First-principles data

Compound	Space group	System	Theory	Remark	Result	lab value
tetragonal LaYTi<sub>2</sub>O<sub>6</sub>	P4/mmm, No. 123	-	DFT (PBEsol)	-	density of electronic states g(E) within roughly 0.2 eV on either side of the Fermi level 0.404 states/eV per atom	-
K4PbO4	P-1	at 1.5 GPa	DFT (PBEsol)	-	theoretical band-gap energy 1.85 eV	-
rhombohedral Ba<sub>2</sub>CdB<sub>6</sub>O<sub>12</sub>	R-3, No. 148	+4.5% shear strain between [1-100] and [0001]	DFT (PBE)	doubtful	directionally averaged hole effective mass (harmonic mean) 2.314 mₑ	-
hexagonal AuHg	P6<sub>3</sub>/mmc, No. 194	-	r2SCAN meta-GGA	-	E<sub>form</sub> -0.01 eV/atom	-
Ga2SeS	P3m1	at 4.5 GPa	PBE+D3(BJ)	-	m<sub>e</sub>* 0.34 mₑ	-
rhombohedral ordered Mg<sub>0.5</sub>Zn<sub>0.5</sub>O	R-3m, No. 166	-	DFT (PBEsol)	-	total (electronic + ionic) dielectric constant 16.2	-
C15 LuFe2	Fd-3m	no spin	SCAN	-	density of electronic states g(E) within roughly 0.2 eV on either side of the Fermi level 1.597 states/eV per atom	-
orthorhombic HAlO<sub>2</sub>	Pmn2<sub>1</sub>, No. 31	at 5 GPa	SCAN	-	average volume per atom 6.8 Å3/atom	HAlO2 (Pmn21) at ambient pressure: volume 7.05 Å³/atom (diffraction)
CaCu5-type LaCo<sub>5</sub>	P6/mmm, No. 191	+2% biaxial strain in the (0001) plane	DFT-LDA	-	density of electronic states g(E) within roughly 0.2 eV on either side of the Fermi level 1.819 states/eV per atom; spin polarization around the Fermi energy -76.18 %; highest spin magnetic moment among all atomic sites 1.509 Bohr magnetons	unstrained LaCo5 (P6/mmm): ordered moment 1.6 μB (for Co, 293 K, time-of-flight neutron powder diffraction)
hexagonal Hf<sub>2</sub>P	P-62m, No. 189	-	RPBE	-	density of electronic states g(E) within roughly 0.2 eV on either side of the Fermi level 0.734 states/eV per atom	-
cubic CsPbI<sub>3</sub>	Pm-3m, No. 221	-	BLYP	-	G<sub>H</sub> 5.51 GPa; Young's modulus (Voigt–Reuss–Hill average) 14.34 GPa; elastic tensor component C<sub>11</sub> 26.51 GPa; elastic tensor component C<sub>12</sub> 4.84 GPa; elastic tensor component C<sub>44</sub> 3.38 GPa	-
cubic TiO<sub>2</sub>	Fd-3m, No. 227	at 4.5 GPa	DFT (PBEsol)	-	m<sub>e</sub>* 0.91 mₑ	TiO2 (anatase, I41/amd) at ambient pressure: electron mass 1 m_e (single crystal)
GeSi3O8	C2	+2.4% biaxial strain in the (001) plane	DFT (PBEsol)	-	directionally averaged hole effective mass (harmonic mean) 2.279 mₑ; strain energy per atom 1.722 meV per atom; mean in-plane stress (negative in compression) 1.120 GPa	-
hexagonal ordered Hf<sub>0.5</sub>Zr<sub>0.5</sub>Mn<sub>2</sub>	P6<sub>3</sub>mc, No. 186	no spin	r2SCAN+rVV10	doubtful: it includes the strain energy of another functional's geometry	energy relative to the FM-initialized state 109.8 meV per Mn atom	-
cubic ordered AlP<sub>0.25</sub>As<sub>0.75</sub>	P-43m, No. 215	-2% uniaxial strain along [001]	GW (G0W0@PBE)	-	theoretical minimum vertical band gap 1.741 eV	-
rhombohedral Sn<sub>4</sub>ZrGe<sub>5</sub>	R3m, No. 160	-	MACE-MPA-0 (machine-learned potential)	without LO-TO splitting	highest optical phonon frequency at Γ 234 cm-1	-
Bi-II	-	-	r2SCAN+D3(BJ)	-	density of electronic states g(E) within roughly 0.4 eV on either side of the Fermi level 0.512 states/eV per atom	-
rhombohedral ordered In<sub>0.5</sub>Ga<sub>0.5</sub>As	R-3m, No. 166	-0.8% biaxial strain in the (0001) plane	PBE+D4	-	average volume per atom 20.8 Å3/atom	-
fluorite-type AuIn<sub>2</sub>	-	-	CHGNet 0.3.0 (machine-learned potential)	-	polycrystalline longitudinal sound velocity 2.179 km/s; shear sound speed (polycrystalline) 0.566 km/s; θ<sub>D</sub> from the mean sound velocity 65.84 K	Debye temperature 187 K (CaF2 type, calorimetric, extrapolated to 0 K)
tetragonal MgSnSeTe	P4/mmm, No. 123	-	DFT (PBEsol)	doubtful: it includes the strain energy of another functional's geometry	E<sub>form</sub> -0.62 eV/atom	-
MnCoPtNi	Pmmm	-	PET-OMat-S (machine-learned potential)	-	E<sub>form</sub> -0.17 eV/atom	-
vacancy-ordered double perovskite Cs<sub>2</sub>SnCl<sub>6</sub>	-	-1% biaxial strain in the (001) plane	DFT (PBE)	-	density 3.241 g cm⁻³; mean nearest-neighbour distance 2.763 Å; minimum first-shell coordination distance d<sub>min</sub> of Cs 3.764 Å; longest Cs–neighbour distance in the first coordination sphere 3.799 Å; (001) out-of-plane strain 0.935 %	-
wurtzite GaN	P63mc	at 12 GPa	HSE06@PBE	-	theoretical minimum vertical band gap 3.672 eV	GaN (hexagonal, P63mc) at ambient pressure: band gap 3.4 eV
trigonal ordered Cd<sub>0.8</sub>Hg<sub>0.2</sub>S	P3m1, No. 156	-	DFT (PBEsol)	-	lattice constant a 4.138 Å; unit cell dimension c 33.66 Å; density 5.393 g cm⁻³; mean nearest-neighbour distance 2.529 Å; minimum first-shell coordination distance d<sub>min</sub> of Hg 2.541 Å; longest Hg–neighbour distance in the first coordination sphere 2.548 Å	Cd0.8Hg0.2S (phase not stated): density 5.492 g/cm³ (orthorhombic, calculated from X-ray cell)